Simulation summary

Formula & Space group & System & Theory & Remark & Result & measured \\
\hline
rhombohedral Si2O3H2 & R-3 & - & rev-vdW-DF2 & - & theoretical electronic band gap 6.13 eV & - \\
AlInGa2O6 & P-3m1 & -0.75% biaxial strain in the (10-10) plane & DFT-PBE & doubtful & direction-averaged hole mass m_h (harmonic mean) 1.874 mₑ & - \\
trigonal NbSiC2 & P3m1 & - & DFT-r2SCAN & - & density of states within about 0.2 eV of the Fermi energy 0.572 states/eV per atom; mean Fermi velocity ⟨v_F⟩ 3.032 10⁵ m/s & - \\
tetragonal CsGaRe2O6 & P4/mmm & +2.25% shear deformation between [100] and [001] & RPBE & - & total magnetic moment per atom 0.03 μB/atom & - \\
AlVO3 & Pm-3m & - & PET-OMat-S (machine-learned potential) & - & volume 9.7 Å^3/atom & - \\
tetragonal PtMnSb & I-4m2 & - & SevenNet-l3i5 (machine-learned potential) & not the ground state; doubtful & bulk modulus B 108 GPa & - \\
orthorhombic BaSrCa2Sn2 & Pmn2_1 & - & PET-OMAD-S (machine-learned potential) & - & volume 35.1 Å^3/atom & - \\
monoclinic Ti2Cl3I3 & Pm & ε_[010] = +0.75%, uniaxial & PBE+D3(BJ) & - & lattice parameter a 6.343 Å; cell parameter along the b axis 5.977 Å; c 6.969 Å; ρ 4.087 g/cm3; average nearest-neighbor distance 2.540 Å; shortest bond length from I to its first coordination sphere 2.749 Å & - \\
HfTi3O8 & C222 & -2% biaxial strain in the (001) plane & GFN1-xTB (tight binding) & doubtful & conduction-band effective mass 1.14 mₑ & - \\
orthorhombic RuAg3 & Cmmm & - & DFT-r2SCAN & doubtful: it includes the strain energy of another functional's geometry & E_form 0.35 eV/atom & - \\
rhombohedral CoZnAsBr & R3m & (0001) in-plane biaxial strain of +2.4%, no out-of-plane cell relaxation & DFT-PBE & - & density of states within about 0.2 eV of the Fermi energy 0.417 states/eV per atom; mean Fermi velocity ⟨v_F⟩ 3.601 10⁵ m/s & - \\
monoclinic SiO2 (silica) & C2 & - & PET-MAD-S 1.6 (machine-learned potential) & - & volume 17.0 Å^3/atom & SiO2 (P3221): volume 12.58 Å³/atom (298 K, diffraction) \\
tetragonal Al2AsSb & P-4m2 & (001) in-plane biaxial strain of +2%, no out-of-plane cell relaxation & GW (G0W0 from PBE) & - & theoretical electronic band gap 0.99 eV & - \\
rhombohedral In6WO12 & R-3 & ε_[1-100] = +0.5%, uniaxial & PW91 & - & theoretical E_g^dir 2.139 eV & - \\
trigonal Ba2ZrTiTe6 & P-3m1 & - & DFT-PBE & - & density of states within about 0.2 eV of the Fermi energy 0.449 states/eV per atom & - \\
GeSnI4 & - & freestanding sheet, under an in-plane biaxial strain of -1.5% & DFT-PBE & - & ΔE vs. the undeformed cell 2.180 meV/atom; average in-plane stress (tensile positive) -0.393 N/m & - \\